DFT results

tetragonal BiCrHfO6 (P42nm) by r2SCAN+U → calculated direct band gap 1.23 eV, calculated energy gap including spin-orbit interaction 1.25 eV
monoclinic Ti(SO4)2·2H2O (P21/c) by hybrid DFT (HSE06) → calculated direct band gap 4.12 eV, calculated energy gap including spin-orbit interaction 4.12 eV
monoclinic Cu2Mg3Cl8 (C2/m) by hybrid DFT (HSE06) → calculated direct band gap 4.68 eV, calculated energy gap including spin-orbit interaction 4.62 eV
monoclinic C14H19NO2 (P21) by r2SCAN+rVV10 → calculated direct band gap 3.26 eV
C24H38N8O8 (P-1) by hybrid DFT (HSE06) → calculated direct band gap 3.51 eV, calculated energy gap including spin-orbit interaction 3.42 eV
monoclinic CsCuRuF6 (C2/c) by hybrid DFT (HSE06) → calculated direct band gap 2.38 eV
monoclinic PdSeO3 (C2/m) by hybrid DFT (HSE06) → calculated direct band gap 2.19 eV, calculated energy gap including spin-orbit interaction 2.17 eV; vs lab value: PdSeO3 (P21/m): optical gap 2.71 eV (nanostructure, 2 layers, UV-vis absorption)
monoclinic SrAgGe2O6 (C2/c) by hybrid DFT (HSE06) → calculated direct band gap 2.01 eV